When GdIr4In2Si4 (No. 121) is calculated with PBE+U, the atomic volume is 18 Å³/atom.
When CdAl2Se2Te2 (No. 40) (C2-type order, 50% pairs of dissimilar atoms) is calculated with PBEsol, the atomic volume is 29 Å³/atom.
We ran LAK on In5N2As3 (No. 5) ((001) plane strained biaxially by -0.5%) and found that its E(ε) − E(0) is 0.609 meV per atom and its mean in-plane stress σ_∥ (positive = tensile) is -0.635 GPa.
We ran PBE on LaSc2SbO6 (R32) and found that its harmonic average of the effective mass of holes over crystal directions is 2.034 m_e.
When a two-dimensional (2D) nanosheet of rubidium fluoride (RbF) is calculated with r2SCAN, the electron affinity χ is 0.4 eV.
We ran WC on WTiGe2 (No. 25) (-2.25% strain along the [001] axis, no transverse cell relaxation) and found that its calculated band gap E_g is 0.0 eV.
We ran r2SCAN on ZrAu (No. 221) and found that its atomic volume is 20 Å³/atom.
When tetragonal pentamolybdenum trisilicide is calculated with PBE, the calculated band gap E_g is 0.0 eV. When Mo5Si3 (I4/mcm) is measured, the band gap is 0 eV (metallic, no gap).
When ordered Ti0.5Hf0.5 (No. 123) is calculated with PET-OMAD-S (machine-learned potential), the ΔE (vs. Pmm2 phase) is 64.14 meV per atom.
We ran PBE on K2Sn2PSb (P3m1) and found that its atomic volume is 34 Å³/atom.
We ran BLYP on Sn5S7Se3 (P3m1) (remark: doubtful: it includes the strain energy of another functional's geometry) and found that its E_f is -0.2 eV per atom.
We ran LDA on SnHfO3 (No. 148) ((0001) plane strained biaxially by -4.5%) and found that its calculated band gap E_g is 1.5 eV.
We ran LDA on beta-SnS (Cmcm) (-1.2% uniaxial strain along [001]) (remark: doubtful: the gap is so narrow that the bands may be crossed or inverted) and found that its calculated band gap E_g is 0.1 eV. Experiment gives unstrained SnS (Pnma) a band gap of 1.08 eV (300 K, optical absorption).
When VCuCl2F (No. 10) is calculated with PBEsol (remark: not the ground state), the atomic volume is 17 Å³/atom.
We ran LDA on La2Pt2GaAs (Imm2) (remark: doubtful: it includes the strain energy of another functional's geometry) and found that its E_f is -1.1 eV per atom.
When ordered AlAs0.5Sb0.5 (No. 115) is calculated with vdW-DF-cx, the incompressibility is 59 GPa.
When GeSc2SeTe3 (No. 160) is calculated with rev-vdW-DF2, the N(E) within ~0.2 eV of E_F is 0.169 states/eV per atom.
We ran PBE0@PBE on β-NaFeO2-type zinc germanium dinitride (+1% equibiaxial strain in (001), other strain components zero) and found that its calculated smallest direct gap is 3.502 eV. Measurements on unstrained ZnGeN2 (beta-NaFeO2-type orthorhombic, Pna21) find a band gap of 3.4 eV (powder, UV-vis diffuse reflectance).
When Hf4AuAgAl6 (C2/m) (+2% biaxial strain in the (001) plane) is calculated with PBEsol (remark: doubtful), the E(ε) − E(0) is 11.42 meV per atom.
When hexagonal GST147 (No. 164) ((0001) plane strained biaxially by -1%) is calculated with HSE06@PBE (remark: doubtful: the step to a band edge, which was taken from another method's bands, may not hold here), the calculated band gap E_g is 0.3 eV. Experiment gives GeSb4Te7 (amorphous) an optical gap of 0.5 eV (film, optical transmission).
We ran PBE on WTiO4 (Cmmm) (+3.6% shear strain between [100] and [001]) and found that its average nearest-neighbor distance is 1.986 angstrom, its smallest first-neighbour distance of oxygen is 1.968 angstrom and its largest O–ligand distance in the first coordination shell is 2.030 angstrom.
When 3C-carborundum is calculated with PBE, the calculated smallest direct gap is 4.550 eV. As measured, SiC (F-43m) has a smallest direct gap of 6.0 eV (3C, 298 K).
We ran PBE+U on Na2AgFeO3 (No. 14) and found that its E_f is -1.4 eV per atom.
We ran PBE on In2GaAl5N8 (No. 156) and found that its atomic volume is 12 Å³/atom.